First-principles data

Formula  Space group  observed  Theory  Result
defect chalcopyrite HgAl₂Se₄  -  -  HSE  net magnetic moment μ 0.0 μ_B/atom
bismuth indium aluminum selenide Bi₂InAlSe₆  R3m  -  r²SCAN+rVV10  computed E_g^dir 1.12 eV
KNbB₂O₆  Pmn2₁  -  r²SCAN  net magnetic moment μ 0.0 μ_B/atom
Ni4Be3Si  Im-3m  -  r²SCAN  r2SCAN electron-phonon resistivity at 300 K in the lowest-resistivity direction 13.15 micro-ohm cm; r2SCAN electrical resistivity anisotropy ratio (max/min) 1; phonon-limited resistivity at 77 K from the Ziman formula (r2SCAN) 1.71 micro-ohm cm; temperature coefficient of the phonon-limited resistivity at 300 K in r2SCAN 0.39 % per K; Drude momentum relaxation time at T = 300 K calculated with r²SCAN 10.3 fs; r2SCAN plasma frequency 6.01 eV
BiClF2  R3m  -  vdW-DF-cx  potential well depth ΔE of the polar state 22.2 meV atom⁻¹; polarization switching barrier 35.9 meV atom⁻¹
delta′-Ti₂N  -  -  PBEsol with the coupling to phonons  Sommerfeld constant γ 3.64 mJ/(mol K²)
BiB₂O₄F  P3₂  band gap = 4.43 eV (powder, 295 K, UV-Vis diffuse reflectance)  HSE  computed band gap 6.0 eV
LiCu₂ intermetallic  P-62m  -  r²SCAN  formation energy per atom 0.0 eV/atom